compound; symmetry; case; measured; theory; remark; result
gamma-tellurium(IV) oxide; -; under biaxial strain of -1.5% in the (001) plane; unstrained TeO2 (alpha-TeO2 (paratellurite), P41212): smallest direct gap 3.79 eV (powder, diffuse reflectance spectroscopy); HSE06@PBE; -; theoretical minimum direct band gap 4.383 eV
ordered Sn0.4Si0.1Ge0.5; Imm2; under biaxial strain of -1.5% in the (001) plane; -; r²SCAN; -; "cell parameter a 4.183 Å; unit-cell edge length b 4.187 Å; c-axis lattice parameter 30.57 Å; density ρ 5.372 g cm⁻³; ⟨dNN⟩ 2.551 Å; d_min(Sn–first shell) 2.589 Å"
TaC; P63mc; -; -; BLYP; -; density of states within about 0.4 eV of the Fermi energy 0.442 states/eV per atom
carbon (C); -; ultrathin sheet; -; r²SCAN; -; workfunction 4.27 eV
InGa2Al3Sb6; Pm; -; -; MACE-MPA-0 (machine-learned potential); without LO-TO splitting; maximum zone-center phonon frequency (no LO-TO splitting) 293 cm-1
TiAg; Pm-3m; at the lattice parameters of MgAg; -; GGA-PBE; -; magnetization M 0.55 μB per atom
Na2OsCl3Br3; Fmm2; -; -; MACE-MPA-0 (machine-learned potential); -; volume per atom 31.1 Å^3/atom
Sc4SiO8; C2/m; 1.5 GPa; -; rev-vdW-DF2; -; electron effective mass 2.40 mₑ
Ni2AlAs; Pmc21; +3% biaxial strain in the (100) plane; -; r2SCAN+rVV10; -; density of states within about 0.2 eV of the Fermi energy 0.354 states/eV per atom
ZrTiPd2Si4; Pm; -; -; PET-OMAD-S (machine-learned potential); -; "Voigt–Reuss–Hill shear modulus 37.20 GPa; Young's modulus E in the Hill approximation 102.5 GPa; Voigt-Reuss-Hill Poisson ratio ν_VRH 0.378; longitudinal acoustic velocity (polycrystalline average) 5.497 km s⁻¹; polycrystalline transverse sound velocity 2.436 km s⁻¹; θD from elastic constants 329.2 K"
Li2RhInO4; P-3m1; -; -; r²SCAN; -; theoretical energy gap 0.75 eV
LiFe6Ge3Si; R3m; -3.6% uniaxial strain along [0001], other dimensions held; -; GGA-PBE; -; "⟨dNN⟩ 2.387 Å; d_min(Li–first shell) 2.356 Å; maximum distance from Li to its first-shell neighbors 2.358 Å"
ordered SnZr0.5Hf0.5O3; Pmm2; -; -; GGA-PBEsol; doubtful; directional harmonic mean hole mass ⟨1/mh*⟩⁻¹ 0.505 mₑ
hexagonal divanadium nitride; -; uniaxial [11-20] strain of +0.5%; "unstrained V2N (P-31m): density 5.99 g/cm³; unstrained V2N (β, hexagonal ε-Fe2N type, P-31m): a = 4.91, c = 4.541 Å (at nitrogen-rich phase boundary)"; GGA-PBEsol; -; "cell parameter a 4.867 Å; c-axis lattice parameter 4.503 Å; density ρ 6.230 g cm⁻³; ⟨dNN⟩ 1.978 Å; d_min(N–first shell) 1.976 Å; maximum distance from N to its first-shell neighbors 1.982 Å"
BiSb3Zr4O14; R-3m; -; -; MACE-MPA-0+D3(BJ) (machine-learned potential); -; formation energy per atom -2.47 eV/atom
ordered ZrTa0.5Nb0.5N2; P-6m2; under biaxial strain of -0.75% in the (11-20) plane; -; GGA-PBEsol; -; "density of states within about 0.2 eV of the Fermi energy 0.375 states/eV per atom; strain energy Es 2.510 meV per atom; average in-plane stress (tensile positive) -4.782 GPa"
Ga2AlAs3; I-4m2; on the lattice of In2AlAs3; -; PET-OMAD-S (machine-learned potential); -; "elastic stiffness c44 40.08 GPa; Voigt-Reuss-Hill Poisson ratio ν_VRH 0.126; longitudinal acoustic velocity (polycrystalline average) 4.375 km s⁻¹; polycrystalline transverse sound velocity 2.862 km s⁻¹; θD from elastic constants 313.9 K"
HfSO5; Pnma; -; -; GGA-PBE; doubtful; directional harmonic mean hole mass ⟨1/mh*⟩⁻¹ 1.633 mₑ
ordered Na0.5Li0.5S; P63/mmc; uniaxial [1-100] strain of -0.8%; -; GGA-PBEsol; -; "cell parameter a 4.110 Å; c-axis lattice parameter 10.33 Å; density ρ 2.054 g cm⁻³; ⟨dNN⟩ 2.419 Å; d_min(Li–first shell) 2.596 Å; maximum distance from Li to its first-shell neighbors 2.613 Å"
NbWO5; Amm2; under biaxial strain of -2.4% in the (001) plane; -; SevenNet-0 (machine-learned potential); -; "strain energy Es 21.66 meV per atom; average in-plane stress (tensile positive) -10.34 GPa"
Pt3NiGe2Si2; Pm; under biaxial strain of -1.2% in the (001) plane; -; PET-OMat-S (machine-learned potential); -; volume per atom 15.1 Å^3/atom
InGa2SbBi2; P3m1; -; -; PET-OMAD-S (machine-learned potential); without LO-TO splitting; maximum zone-center phonon frequency (no LO-TO splitting) 193 cm-1
P-aurous bromide; -; -; volume 28.02 Å³/atom (diffraction); rev-vdW-DF2; -; volume per atom 27.7 Å^3/atom
CuFePO4; Pnma; -; -; r²SCAN; -; magnetization M 0.57 μB per atom